{"formula": "Ga2Pd2Ge", "sg": "P-3m1, No. 164", "xc": "HSE06", "calculated bandgap energy [eV]": 0.00}
{"formula": "ZrHfCa2Sb4", "sg": "P2/m, No. 10", "xc": "HSE06", "calculated bandgap energy [eV]": 0.00}
{"formula": "GaCd2NaSe4", "sg": "I-42m, No. 121", "xc": "r2SCAN+D3(BJ)", "calculated bandgap energy [eV]": 1.60}
{"formula": "Hf2In2O7", "sg": "C2/m, No. 12", "xc": "GW (G0W0@r2SCAN)", "calculated bandgap energy [eV]": 4.37}
{"formula": "Al2PtMo", "sg": "P4/mmm, No. 123", "case": "-3% biaxial strain in (001), no Poisson relaxation", "xc": "rSCAN", "calculated bandgap energy [eV]": 0.00}
{"formula": "Sc2TeS", "sg": "P63/mmc", "case": "-1.2% biaxial strain in the (0001) plane", "xc": "PBEsol", "calculated bandgap energy [eV]": 0.00}
{"formula": "Cu4Pd", "sg": "I4/m, No. 87", "case": "uniaxial strain ε = +2.25% along [001]", "xc": "r2SCAN+SOC", "calculated bandgap energy [eV]": 0.00}
{"formula": "Y2Si", "sg": "Cmcm, No. 63", "xc": "HSE03+SOC", "calculated bandgap energy [eV]": 0.00}
{"formula": "VMgPO2F8", "sg": "Cm, No. 8", "xc": "HSE06+D3(BJ)", "calculated bandgap energy [eV]": 4.02}
{"formula": "Zn2Cd2Be3Se7", "sg": "R3m, No. 160", "xc": "HSE06", "calculated bandgap energy [eV]": 2.19}
{"formula": "antimonselite (Sb2Se3)", "case": "(010) in-plane biaxial strain of -1%", "xc": "r2SCAN+D3(BJ)", "calculated bandgap energy [eV]": 1.06, "expt.": "unstrained Sb2Se3 (Pnma): band gap 1.2 eV (300 K)"}
{"formula": "AuPtLaZn", "sg": "R3m, No. 160", "xc": "HSE12s", "calculated bandgap energy [eV]": 0.00}
{"formula": "CaCs2S2O8", "sg": "R-3m, No. 166", "xc": "LDA", "calculated bandgap energy [eV]": 5.86}
{"formula": "Ba2TaVN6", "sg": "Amm2", "xc": "r2SCAN", "calculated bandgap energy [eV]": 0.15}
{"formula": "beta-InSe", "case": "uniaxial strain ε = -1% along [11-20]", "xc": "LDA", "calculated bandgap energy [eV]": 0.28, "expt.": "InSe (P63/mmc): band gap 1.34 eV (as the energy of the lowest free exciton, at 17 K, by optical absorption, on a single crystal)"}
{"formula": "GaInO3", "sg": "Cmc21, No. 36", "case": "uniaxial strain ε = +0.75% along [100]", "xc": "RS-DDH", "calculated bandgap energy [eV]": 3.99, "expt.": "unstrained GaInO3 (β-Ga2O3 type, C2/m): band gap 3.3 eV (approximate)"}
{"formula": "LiAgB2O4", "sg": "I-4", "xc": "DD-r2SCANH", "calculated bandgap energy [eV]": 5.97}
{"formula": "HfZrTi2Ta4Ge4", "sg": "Amm2", "case": "at 16 GPa", "xc": "HSE06", "calculated bandgap energy [eV]": 0.00}
{"formula": "AlGaN2", "sg": "Pmn21", "xc": "HSE06", "calculated bandgap energy [eV]": 4.27}
{"formula": "Be2C3", "sg": "Pnnm, No. 58", "case": "uniaxial strain ε = +2.4% along [010]", "xc": "HSE06", "calculated bandgap energy [eV]": 1.70}
{"formula": "Ru2PtAl3", "sg": "Cmmm", "xc": "HSE03", "calculated bandgap energy [eV]": 0.00}
{"formula": "SnFe6Ge", "sg": "P4/mmm, No. 123", "case": "cell parameters taken from Fe6AlGe", "xc": "HSE06", "calculated bandgap energy [eV]": 0.00}
{"formula": "W3Ta5", "sg": "Cmmm, No. 65", "xc": "AM05", "calculated bandgap energy [eV]": 0.00}
{"formula": "Mo2PtNi", "sg": "Pmmm", "xc": "r2SCAN", "calculated bandgap energy [eV]": 0.00}
{"formula": "alpha-Hg3S2Cl2", "xc": "SCAN", "calculated bandgap energy [eV]": 2.27, "expt.": "band gap 2.56 eV (indirect)"}
{"formula": "HgSc2Se4", "sg": "P-42m", "case": "on the lattice of HgGa2Se4", "xc": "r2SCAN", "calculated bandgap energy [eV]": 1.02}
{"formula": "Ag2LiSbS4", "sg": "I-4, No. 82", "case": "uniaxial strain ε = -1% along [110]", "xc": "HSE06", "calculated bandgap energy [eV]": 1.99}
{"formula": "TaTiO4", "sg": "I41md, No. 109", "xc": "optB86b-vdW", "calculated bandgap energy [eV]": 0.00}
{"formula": "Pt2SSe3", "sg": "Cm", "case": "at 2 GPa", "xc": "MS-PBEl", "calculated bandgap energy [eV]": 0.00}
{"formula": "Al9Pt2Sr", "sg": "P6/mmm, No. 191", "xc": "HSE06", "calculated bandgap energy [eV]": 0.00}
{"formula": "LuCo2Ge2", "sg": "I4/mmm", "case": "+1.5% uniaxial strain along [001]", "xc": "HISS", "calculated bandgap energy [eV]": 0.00}
{"formula": "TiS2", "sg": "P63mc", "xc": "HSE12", "calculated bandgap energy [eV]": 0.96, "expt.": "TiS2 (P-3m1): band gap 0.3 eV (give or take 0.1, an indirect gap, at an unstated temperature, by angle-resolved photoemission, on a nearly stoichiometric sample)"}